TiNbMoAl (space group P4mm) (+5.4% shear strain between [001] and [110]) was studied in GGA-PBEsol (remark: without LO-TO splitting), where its top zone-centre optical mode equals 327 cm⁻¹.
Within GGA-PBEsol, cubic Ba2ZnSeO6 (space group #225) (+2.4% biaxial (001) strain at constant perpendicular cell length) (remark: without LO-TO splitting) is found to have a top zone-centre optical mode of 577 cm⁻¹.
Within HSE06 hybrid DFT, trigonal YScCu2Ga2 (space group #164) (external pressure of 3 GPa) (remark: without LO-TO splitting) is found to have a top zone-centre optical mode of 247 cm⁻¹.
orthorhombic HfSn3Zr4N2 (space group #69) was studied in GGA-PBEsol (remark: without LO-TO splitting), where its top zone-centre optical mode equals 568 cm⁻¹.
Within PET-MAD-S 1.6 (machine-learned potential), orthorhombic In3GaP2As2 (space group #38) (remark: without LO-TO splitting) is found to have a top zone-centre optical mode of 320 cm⁻¹.
SnP3 (space group Pmm2) was studied in MACE-MPA-0 (machine-learned potential) (remark: doubtful: it relaxed to a cell whose proportions differ from the given one's by over 8%; without LO-TO splitting), where its top zone-centre optical mode equals 340 cm⁻¹.
rhombohedral In3GaSe2S2 (space group #160) (+2% biaxial (0001) strain at constant perpendicular cell length) was studied in PET-OMat-S+D3(BJ) (machine-learned potential) (remark: without LO-TO splitting), where its top zone-centre optical mode equals 271 cm⁻¹.
rhombohedral LiCa2AgBr6 (space group #146) was studied in r2SCAN+D4 (remark: without LO-TO splitting), where its top zone-centre optical mode equals 235 cm⁻¹.
rhombohedral RbK2LaBr6 (space group #146) was studied in WC (remark: without LO-TO splitting), where its top zone-centre optical mode equals 163 cm⁻¹.
Hf4ZnP (space group I422) was studied in SevenNet-0 (machine-learned potential) (remark: without LO-TO splitting), where its top zone-centre optical mode equals 313 cm⁻¹.
tetragonal InAl4P3As2 (space group #119) (lattice parameters set to InGa4P3As2 values) was studied in r2SCAN meta-GGA (remark: without LO-TO splitting), where its top zone-centre optical mode equals 455 cm⁻¹.
Within MACE-MPA-0 (machine-learned potential), In4HfO8 (space group C2/m) (remark: without LO-TO splitting) is found to have a top zone-centre optical mode of 688 cm⁻¹.
1T-niobium diselenide (external pressure of 4 GPa) was studied in HSE06+D3(BJ) (remark: without LO-TO splitting), where its top zone-centre optical mode equals 346 cm⁻¹.
HfRuRhGa (space group F-43m) was studied in GGA-PBEsol (remark: without LO-TO splitting), where its top zone-centre optical mode equals 214 cm⁻¹.
monoclinic K2GaYO4 (space group #10) was studied in MACE-MPA-0 (machine-learned potential) (remark: without LO-TO splitting), where its top zone-centre optical mode equals 519 cm⁻¹.
Within GGA-PBEsol, rhombohedral Na2TiTeO6 (space group #146) ((0001)-plane biaxial strain: -0.8%) (remark: without LO-TO splitting) is found to have a top zone-centre optical mode of 680 cm⁻¹.
Within PET-MAD-S 1.6 (machine-learned potential), tetragonal WRu5Si4 (space group #123) (remark: without LO-TO splitting) is found to have a top zone-centre optical mode of 440 cm⁻¹.
Within r2SCAN meta-GGA, trigonal Hg2Zn2S3Te (space group #156) (remark: without LO-TO splitting) is found to have a top zone-centre optical mode of 319 cm⁻¹.
AuCu5 (space group P-62m) was studied in HSE06 hybrid DFT (remark: without LO-TO splitting), where its top zone-centre optical mode equals 207 cm⁻¹.
Within GGA-PBEsol, chalcopyrite MgSiP2 (space group I-42d) (at 1.5 GPa) (remark: without LO-TO splitting) is found to have a top zone-centre optical mode of 492 cm⁻¹.
monoclinic TaNbAsP (space group #7) ((010)-plane biaxial strain: +1.5%) was studied in SOGGA (remark: without LO-TO splitting), where its top zone-centre optical mode equals 373 cm⁻¹.
Within GGA-PBEsol, orthorhombic MgZnSSe (space group #25) (external pressure of 1 GPa) (remark: without LO-TO splitting) is found to have a top zone-centre optical mode of 353 cm⁻¹.
monoclinic MoFe5 (space group #12) was studied in r2SCAN meta-GGA (remark: doubtful; without LO-TO splitting), where its top zone-centre optical mode equals 307 cm⁻¹.
Within MACE-MPA-0 (machine-learned potential), cubic ZrNbVW (space group #216) (remark: without LO-TO splitting) is found to have a top zone-centre optical mode of 203 cm⁻¹.
tetragonal MgCdZn2Te4 (space group #111) was studied in SevenNet-0 (machine-learned potential) (remark: without LO-TO splitting), where its top zone-centre optical mode equals 240 cm⁻¹.
monoclinic gold(I) bromide (AuBr) (space group #12) (lattice parameters set to AuI values) was studied in rVV10 (remark: without LO-TO splitting), where its top zone-centre optical mode equals 194 cm⁻¹.
La2Pd2GeAs (space group P-6m2) (at 4 GPa) was studied in GGA-PBEsol (remark: without LO-TO splitting), where its top zone-centre optical mode equals 228 cm⁻¹.
Within GGA-PBEsol, tetragonal Ti3Mo2Pt (space group #123) (external pressure of 6 GPa) (remark: without LO-TO splitting) is found to have a top zone-centre optical mode of 309 cm⁻¹.
Within r2SCAN meta-GGA, AlB2-type calcium disilicide (external pressure of 10 GPa) (remark: without LO-TO splitting) is found to have a top zone-centre optical mode of 487 cm⁻¹. In experiments on CaSi2 (layered Zintl phase, R-3m) at ambient pressure, the highest zone-centre phonon is 415 cm⁻¹ (powder, Raman spectroscopy).
Within PET-OMat-S (machine-learned potential), rhombohedral Mo2NiAl3 (space group #166) (remark: without LO-TO splitting) is found to have a top zone-centre optical mode of 567 cm⁻¹.
monoclinic TiPt2S2Se4 (space group #12) was studied in rVV10 (remark: without LO-TO splitting), where its top zone-centre optical mode equals 288 cm⁻¹.
Within HSE06 hybrid DFT, tetragonal BaPt2Au4 (space group #139) (remark: without LO-TO splitting) is found to have a top zone-centre optical mode of 154 cm⁻¹.